With SevenNet-0 (machine-learned potential), we obtain for TaNb₃W₂Mo₆ (#71) a volume of 16.7 Å^3/atom.

With GGA-PBEsol, we obtain for Au₂CdSiSe₄ (#121) a volume of 24.8 Å^3/atom.

Calculations on LaLiCu₂Ni₂ (#164) (ε_biax = +2% in the (10-10) plane) with GGA-PBEsol yield a volume of 15.4 Å^3/atom.

Calculations on Ag4In3 (I4/mmm) with SOGGA11 yield a volume of 21.6 Å^3/atom.

With SevenNet-l3i5 (machine-learned potential), we obtain for Li₃AcSb₂ (#164) a volume of 24.9 Å^3/atom.

With HSE, we obtain for BaMgAg2As2O8 (P-3) a volume of 13.7 Å^3/atom.

Calculations on LaRu2Si (Cmcm) with optPBE-vdW yield a volume of 19.4 Å^3/atom.

With DFT-LDA, we obtain for Sr₂AgAuO₄ (#12) a volume of 14.7 Å^3/atom.

Calculations on Ti8Co3Ag (P4/mmm) with GGA-PBEsol yield a volume of 14.5 Å^3/atom.

With r²SCAN, we obtain for Ca₂Ti₂SnO₈ (#12) (uniaxial strain ε = -1.5% along [001]) a volume of 12.8 Å^3/atom.

Calculations on CoCu₂AuIn₂ (#115) with GGA-PBEsol yield a volume of 15.9 Å^3/atom.

Calculations on Rh2GeAs (Pmc21) with HSE yield a volume of 15.1 Å^3/atom.

Calculations on W₃Mo₂ (#69) (uniaxial strain ε = -0.75% along [001]) with r²SCAN yield a volume of 15.8 Å^3/atom.

Calculations on PbMgSn3Se2Te3 (Amm2) (+1% biaxial strain in the (001) plane) with GGA-PBEsol yield a volume of 29.2 Å^3/atom.

With GGA-PBEsol, we obtain for Nb5Ag3 (Cmm2) a volume of 17.1 Å^3/atom.

Calculations on La4SnAsTe2 (P2/m) with GGA-PBEsol yield a volume of 32.1 Å^3/atom.

With PET-OMAD-S (machine-learned potential), we obtain for BaIrO₂ (#63) a volume of 17.0 Å^3/atom.

Calculations on YbOCl (ytterbium oxychloride) (#166) with rev-vdW-DF2 yield a volume of 18.2 Å^3/atom.

With r²SCAN, we obtain for Cd₂Ge₃O₈ (#12) (uniaxial strain ε = -1.2% along [100]) a volume of 11.4 Å^3/atom.

With SevenNet-0+D3(BJ) (machine-learned potential), we obtain for CaC₂ (calcium carbide) (#139) a volume of 15.6 Å^3/atom. As measured, CaC2 (P-1) has a volume of 16.32 Å³/atom (diffraction).

Calculations on cubic perovskite potassium niobate (pressure: 16 GPa) with PET-MAD-S 1.6+D3(BJ) (machine-learned potential) yield a volume of 11.7 Å^3/atom. As measured, KNbO3 (P4mm) at ambient pressure has a volume of 12.98 Å³/atom (diffraction).

Calculations on BaNbS₃ (#221) with LDA+SOC yield a volume of 22.2 Å^3/atom.

With GGA-PBEsol, we obtain for LaSc₃Co₄Ge₂Si₂ (#107) a volume of 16.2 Å^3/atom.

Calculations on CdPtAu₆ (#139) with MS0 yield a volume of 16.8 Å^3/atom.